Calculated properties

formula  space group  system  theory  remark  volume per atom [Å^3/atom]  experiment
Ti2GaC MAX phase  P63/mmc  -  DFT (r2SCAN)  -  13.6  -
monoclinic Al₂GaScN₄  Cm  at 7.5 GPa  DFT (PBEsol)  -  11.3  -
cubic InPt₄La  F-43m  +1% biaxial strain in the (001) plane  MACE-MPA-0 (machine-learned potential)  -  19.5  -
Pt4GeSi3  Pm  -1.6% uniaxial strain along [010]  CHGNet 0.3.0 (machine-learned potential)  doubtful: it relaxed to a cell whose proportions differ from the given one's by over 8%  16.3  -
tetragonal Al₂Co₂Ti  I4mm  -  DFT (PBEsol)  -  12.4  -
tetragonal ordered Sn₁.₅Ge₀.₅C  I-4m2  +0.75% uniaxial strain along [110]  DFT (PBEsol)  -  19.8  -
zinc-blende mercury selenide  F-43m  -  PET-OMAD-S (machine-learned potential)  -  28.8  volume 28.15 Å³/atom (diffraction)
cubic copper(I) sulfide  Pn-3m  -  WC  -  19.6  Cu2S (P43212): volume 15.02 Å³/atom (diffraction)
La5AlO9  P3m1  -  PET-OMat-S (machine-learned potential)  -  15.5  -
LaTaO4  P-4m2  at 4.5 GPa  DFT (PBEsol)  -  12.0  LaTaO4 (Cmc21) at ambient pressure: volume 13.63 Å³/atom (diffraction)
trigonal copper iodide  P-3m1  -  PBE+D2  -  25.6  CuI (F-43m): volume 27.74 Å³/atom (diffraction)
rutile-type silica  -  -  DFT (PBEsol)  -  7.9  volume 7.75 Å³/atom (diffraction)
orthorhombic Be₂HgSeTe₂  Imm2  -  PET-MAD-S 1.6+D3(BJ) (machine-learned potential)  -  24.2  -
rhombohedral BiRbO₂  R-3m  -  r2SCAN+SOC  -  18.6  -
orthorhombic ordered Hf₀.₅Ti₀.₅O₂  Pmmn  at 5 GPa  DFT (PBE)  -  10.4  -
face-centered cubic iridium  -  -  DFT (PBE)  -  14.5  volume 14.15 Å³/atom (diffraction)
Li2CaGeO4  I-42m  -  rigid-ion Morse (force field)  -  11.0  volume 10.89 Å³/atom (diffraction)
orthorhombic TiHfGe₂Si₂  F222  -2.4% biaxial strain in the (001) plane  DFT (PBEsol)  -  15.0  -
cubic NiGeAs  F-43m  -  DFT (r2SCAN)  -  16.0  -
orthorhombic zirconium germanate  Pmn2₁  -  MS2  -  11.2  ZrGeO4 (I41/a): volume 10.41 Å³/atom (diffraction)
SnSi4CGe4  R3m  at 9 GPa  DFT (LDA)  -  18.1  -
hcp rhenium  -  -  DFT (LDA)  -  14.3  volume 14.71 Å³/atom (diffraction)
Na2Bi2S3Se  Imm2  -2.4% uniaxial strain along [010]  PET-OMat-S (machine-learned potential)  -  24.5  -
cubic NbLi₃S₄  P-43m  -  DFT (r2SCAN)  -  27.8  -